Computed values

crystal	space group	case	theory	remark	result	measured
As3 Ge2 Hg2 P1	C2, #5	-	PBEsol+D3(BJ)	-	shear modulus (Hill average) 30.33 GPa; Young's modulus (Hill average) 79.29 GPa; Poisson's ratio (Hill average) 0.307	-
Cu6 In2 Pd6 Sn1	C2/m, #12	-	PET-MAD-S 1.6 (machine-learned potential)	-	bulk modulus 123 GPa	-
SrRhCoSi2	I-4m2	(100) surface, 4.0 Å film	r2SCAN	-	density of states within about 0.2 eV of the Fermi level 0.701 states/eV per atom	-
Sc2As	P4/nmm	(100) surface, 11.8 Å film	PET-OMAD-S (machine-learned potential)	-	surface energy 1.18 J/m2	-
CrRhAs	P31m	V substituting for Cr, 1 in 9	PBEsol	not the ground state; doubtful	density of states within about 0.4 eV of the Fermi level 0.841 states/eV per atom; spin polarisation near the Fermi level 21.47 %; net spin moment of the cell 23.41 μB; largest spin moment on one atom 3.059 μB	-
Ba4 I5 P1(100)	C2/m, #12	film thickness 10.1 Å	PBEsol	-	surface energy 0.09 J/m2	-
Mo1 Ru2(110)	C2/m, #12	film thickness 10.5 Å	PBEsol	-	work function 4.23 eV	-
Cd3 Mg2 Se2 Te3	I-4m2, #119	sodium incorporated on the magnesium sublattice (Na_Mg), sublattice concentration 1/6	DD-PBE0	-	calculated gap between filled and empty levels 0.000 eV	-
CrB-type ScGa(100)	-	film thickness 7.9 Å	PET-MAD-S 1.6 (machine-learned potential)	-	surface energy 1.66 J/m2	-
Ag1 Ba1 Ga1 Ge2(100)	I-4m2, #119	film thickness 9.2 Å	optB86b-vdW	-	work function 3.53 eV	-
Mn1 Ta2 W1	Pmma, #51	-	HSE06	-	density of states within about 0.4 eV of the Fermi level 0.446 states/eV per atom; shear modulus (Hill average) 116.8 GPa; Young's modulus (Hill average) 303.8 GPa; Poisson's ratio (Hill average) 0.301; longitudinal speed of sound in a polycrystal 5.056 km/s; transverse speed of sound in a polycrystal 2.698 km/s	-
Li8 Pb3	C2/m, #12	cadmium incorporated on the lead sublattice (Cd_Pb) (14-fold site), sublattice concentration 1/9	OFR2	doubtful: it includes the strain energy of another functional's geometry	substitution energy 0.55 eV	-
Mn1 Te2	P-3m1, #164	freestanding sheet, thickness of 2 layers	LDA	-	cleavage energy 0.34 J/m2	-
Cd2 Se1 Te2 Zn1	I-4m2, #119	-	optB88-vdW	-	lowest optical phonon at the zone centre (negative if imaginary) 32.66 cm⁻¹	-
Al1 Mn1 Pt1 Rh1	F-43m, #216	-	PET-OMat-S (machine-learned potential)	doubtful: the cell is unstable against strain in DFT	bulk modulus 178 GPa	-
YAuSi	Pnma	-	SevenNet-0 (machine-learned potential)	-	bulk modulus 97 GPa	-
Au3 Cu3 Y8 Zn2	I4/mmm, #139	-	PBEsol	-	bulk modulus 82 GPa	-
C1 N4 Sc5(001)	I4/m, #87	film thickness 9.0 Å	PBEsol	-	surface energy 1.39 J/m2	-
C1 S1 Y2(11-20)	P63/mmc, #194	film thickness 3.7 Å	HSE06	-	calculated smallest direct gap 1.682 eV	-
Be1 Cd1 O2(110)	I-42d, #122	film thickness 8.2 Å	HSE06	-	electron affinity 3.55 eV	-
4H-SnS2	-	tellurium incorporated on the sulfur sublattice (Te_S) (site 2 of 2), sublattice concentration 1/16	HSE06+D3(BJ)	-	calculated widest gap near the Fermi level 1.291 eV; calculated gap between filled and empty levels 1.291 eV	undoped SnS2 (4-layer polytype, P63mc): band gap = 2.22 eV (optical absorption)
Fe2Co	P-3m1	-	PBEsol	-	spin polarisation near the Fermi level -34.38 %; shear modulus (Hill average) 106.3 GPa; Young's modulus (Hill average) 273.9 GPa; elastic constant C11 385.1 GPa; elastic constant C12 148.2 GPa; elastic constant C13 120.8 GPa	-
Al2 C1 Ta3(001)	P4132, #213	film thickness 7.0 Å	PBEsol	-	work function 4.14 eV	-
Al1 Ga7 P2 Sb6	R3m, #160	-	PBEsol	-	elastic constant C33 116.2 GPa; elastic constant C44 29.56 GPa; Poisson's ratio (Hill average) 0.261; Vickers hardness (empirical estimate) 4.885 GPa	-
Co2 Ta1 Ti1	P4/mmm, #123	neutral cobalt monovacancy (V_Co), 32-site supercell, all Δμ = 0 relative to the elemental phases	HSE06	doubtful: it includes the strain energy of another functional's geometry	formation energy 1.33 eV	-
L12 Fe3Ge	-	-	SOGGA	-	density of states within about 0.4 eV of the Fermi level 0.966 states/eV per atom; spin polarisation near the Fermi level -46.27 %; largest spin moment on one atom 2.212 μB	ordered moment = 2.2 μB (for Fe, magnetization and Mossbauer spectroscopy)
C2 Ga1 Nb4 P1	P-6m2, #187	lithium incorporated on the gallium sublattice (Li_Ga), sublattice concentration 1/4	PBEsol	-	density of states within about 0.4 eV of the Fermi level 0.361 states/eV per atom	-
Ir3 Ni1	Pmmm, #47	-	HSE06	-	calculated band gap 0.00 eV	-
Cr1 Cs2 H6 Mg1	P-3m1, #164	-	r2SCANh	-	largest spin moment on one atom 2.033 μB	-
Ca1 Hg1 I2(11-20)	R-3m, #166	film thickness 11.0 Å	r2SCAN+SOC	doubtful: it includes the strain energy of another functional's geometry	surface energy 0.18 J/m2	-
As3 Y5	P63/mcm, #193	-	PBEsol	-	density of states within about 0.4 eV of the Fermi level 0.712 states/eV per atom	-
Co1 Ge3 Ni1 Pd2 Zr2	Amm2, #38	-	PBEsol	-	volume 15.2 Å³/atom	-